Computed values

| Crystal | Space group | Case | Method | Result | experiment |
|---|---|---|---|---|---|
| cubic AlB$_{3}$As$_{4}$ | P$\bar{4}$3m | (001) plane strained biaxially by -1.5% | LDA | calculated band gap 0.79 eV | - |
| hexagonal AsNbSe$_{2}$Te$_{2}$ | P$\bar{6}$m2 | - | r²SCAN | density of states within about 0.2 eV of the Fermi level 0.665 states/eV per atom | - |
| tetragonal tantalum vanadium oxide (TaVO$_{5}$) | I4mm | - | PBE | volume 17.4 Å³/atom | TaVO5 (Pnma): volume = 16.19 Å³/atom (diffraction) |
| SrHfO3 | Pm-3m | at 20 GPa | PBEsol | calculated band gap 3.83 eV | SrHfO3 (cubic perovskite, Pm-3m) at ambient pressure: band gap = 6.1 eV |